Computed values

| Formula | Space group | System | experimental value | Method | Remark | Result |
|---|---|---|---|---|---|---|
| TaNbSi4 | P2 | Al substituting for Si (site 1 of 8), 8.33% Al | - | MS2 | - | electronic DOS in a window of about ±0.4 eV centered on the Fermi energy 0.285 states/eV per atom |
| hexagonal BaTiO3 | - | - | BaTiO3 (P4mm): formation enthalpy = -1659.8 kJ/mol (298 K) | PBEsol | doubtful: it includes the strain energy of another functional's geometry | ΔE_f -3.22 eV per atom |
| tetragonal BaLiTeF | P4/nmm, no. 129 | (100) surface plane, d_slab = 6.7 Å | - | PBE0@PBE | - | computed bandgap 3.04 eV |
| beta-Ge3N4 | P63/m | (0001) surface, 6.2 Å film | - | HSE06@PBE | - | computed lowest direct band-gap energy E_dir 2.113 eV |
| trigonal Cd4Hg2STe5 | P3m1, no. 156 | neutral V_Cd (site 4 of 4), relative to the pure elements, supercell of 36 atoms | - | MACE-MPA-0 (machine-learned potential) | - | formation enthalpy 1.77 eV |
| cubic CdO | Fm-3m, no. 225 | - | bulk modulus = 150 GPa (powder, high-pressure X-ray diffraction) | r2SCAN | - | bulk modulus 148 GPa |
| ordered Zr0.5Ti0.5Se2 | - | Al_Ti in a sheet, 16.7% Al-doped, at an in-plane biaxial strain of +0.5% | - | PBEsol | - | electronic DOS in a window of about ±0.4 eV centered on the Fermi energy 0.178 states/eV per atom |
| monoclinic ZnSnPAs | Cc, no. 9 | (010) surface plane, d_slab = 4.1 Å | - | PBE | - | mean nearest-neighbor separation 2.416 Å; height difference between the highest and lowest nuclei in the film 2.513 Å; shortest interatomic distance 2.330 Å |
| orthorhombic ordered In0.4Al0.6P0.2As0.8 | Imm2, no. 44 | - | - | PBE | - | m_e* 0.10 m0 |
| InGa5Se4S2 | - | ultrathin sheet | - | LDA | doubtful | electron affinity χ 3.92 eV |
| trigonal PtSeTe | P3m1, no. 156 | neutral Se_Te, supercell of 27 atoms | - | PBEsol | - | average outward breathing displacement of the defect's nearest neighbours -0.018 Å; displacement d_max of the most displaced host atom 0.041 Å |
| 1T-HfS2 | - | ultrathin sheet, thickness of 2 layers | - | LDA | - | electron affinity χ 5.48 eV |
| orthorhombic ordered W0.5Mo0.5 | Cmmm, no. 65 | (010) surface plane, d_slab = 9.0 Å | - | PET-OMAD-S (machine-learned potential) | - | surface energy 3.23 J m⁻² |
| trigonal CoNiCu | P3m1, no. 156 | (11-20) surface plane, d_slab = 6.2 Å | - | PBEsol | - | surface energy 2.46 J m⁻² |
| tetragonal NbP | I4_1md, no. 109 | (100) surface plane, d_slab = 10.0 Å | bulk NbP (I41md): band gap = 0 eV (a metal, no gap) | optB88-vdW | - | computed bandgap 0.00 eV |
| AuCu3-type LaPd3 | - | neutral Pd_i, supercell of 32 atoms | - | WC | doubtful | electronic DOS in a window of about ±0.4 eV centered on the Fermi energy 0.271 states/eV per atom |
| La3AgGeS7 | P63 | - | band gap = 2.5 eV (hexagonal) | SCAN | - | computed bandgap 2.31 eV |
| C54 TiGe2 | - | (010) surface plane, d_slab = 10.7 Å | - | PBE | - | work function Φ 4.54 eV |
| orthorhombic ordered NbW0.5Mo0.5Se4 | Pmm2, no. 25 | neutral V_Se (next to 2 Mo and 1 Nb), supercell of 24 atoms | - | r2SCAN+D3(BJ) | doubtful: the cells may differ in a second way, such as a distortion that only some of them made, so their differences needn't come from the stated change | displacement d_max of the most displaced host atom 0.179 Å |
| tetragonal Ti3CN2 | I4/mmm, no. 139 | neutral V_Ti (next to 4 C and 2 N), supercell of 30 atoms | - | PBEsol | - | average outward breathing displacement of the defect's nearest neighbours 0.040 Å; displacement d_max of the most displaced host atom 0.089 Å |
| PdNiAlBi | Pmn21 | (100) surface, 4.2 Å film | - | PBE | - | mean nearest-neighbor separation 2.465 Å; height difference between the highest and lowest nuclei in the film 2.370 Å; shortest interatomic distance 2.354 Å |
| tetragonal VS2 | P4_2/mnm, no. 136 | - | - | PBEsol | - | average volume per atom 16.7 Å³ per atom |
| In2GaTe4 | P3m1 | - | - | PBE+rVV10L | - | computed bandgap 0.00 eV |
| hexagonal Hf2S | P6_3/mmc, no. 194 | Br_S, 1 out of 8 | - | PBE | - | substitution energy 2.52 eV |
| monoclinic HfSSe | Cm, no. 8 | - | - | PBE+D3(BJ) | - | average interlayer spacing 5.957 Å |
| SrZrO3 | Pnma | - | formation enthalpy = -1767.3 kJ/mol (298 K) | PBE | - | ΔE_f -3.32 eV per atom |
| monoclinic In3BAs4 | Pm, no. 6 | Fe_In (site 2 of 3), with 16.7% iron | - | PBE | - | lattice parameter a 6.797 Å; unit-cell edge length b 3.868 Å; lattice constant c 7.233 Å; doped-site bond distance d_avg, averaged over the 4 nearest neighbours 2.483 Å; ΔV/V (per-atom volumes) -5.379 % |
| HfTa2C3 | - | (001) film, about 10 Å thick ({110} on the underlying cubic axes), with Nb for the outermost Ta | - | PBE | - | mean nearest-neighbor separation 2.214 Å; thickness t measured between outermost atomic centres 8.076 Å; nearest-neighbor distance between a substituted site and the rest of the film 2.134 Å |
| Al2NP | P3m1 | (11-20) surface, 8.7 Å film | - | MACE-MPA-0 (machine-learned potential) | - | surface energy 0.59 J m⁻² |
| FeB-type HfSi | Pnma, no. 62 | (100) surface plane, d_slab = 13.6 Å | - | LDA | doubtful: it includes the strain energy of another functional's geometry | surface energy 2.75 J m⁻² |
| monoclinic Sn7S2Se5 | C2/m, no. 12 | (110) surface plane, d_slab = 8.1 Å | - | PBE | - | electron affinity χ 4.06 eV |
| Ge3Si3N8 | P-6 | C substituting for N (next to 3 Ge), 1 in 16 | - | MS2 | - | computed widest DOS gap near the Fermi level E_F 1.442 eV; computed E_LUMO − E_HOMO 0.994 eV |